- GeBr2 [P42/mnm]: HSE06 hybrid DFT average volume per atom 30.8 Å3/atom; vs lab value: GeBr2 (P21/c): volume = 30.49 Å³/atom (diffraction)
- ScCu4La3O8 [P63/mmc]: r2SCAN meta-GGA calculated Eg 2.50 eV
- Ga3CuSr [I4mm]: DFT-LDA heat of formation -0.43 eV per atom
- Nb2MgO4 [Pnnm]: MPB, on r2SCAN+rVV10 with the gap of HSE06 minimum center-to-center spacing of two waveguides at a wavelength of 633 nm 444 nm
- V3Ta3Ce2S12 [P-62m]: r2SCAN meta-GGA maximum local magnetic moment 1.48 Bohr magnetons, saturation magnetic polarisation Js 0.06 T, magnitude of the spin polarisation P at the Fermi energy 35 %, FM stabilisation energy against the most favourable competing order -90 meV per magnetic atom
- WTaHfB2 [Amm2]: r2SCAN meta-GGA crystallographic density Dx 14.69 g/cm3, energy relative to the most stable decomposition products 80 meV per atom, cohesive energy of the solid 7.58 eV per atom, N(EF) 0.34 per eV per atom
- IrOsRe6 [P-6m2]: time-dependent r2SCAN energy loss at the strongest EEL peak by time-dependent density functional theory 29.3 eV
- Sr2K3P [R-3m]: r2SCAN meta-GGA calculated Eg 0.00 eV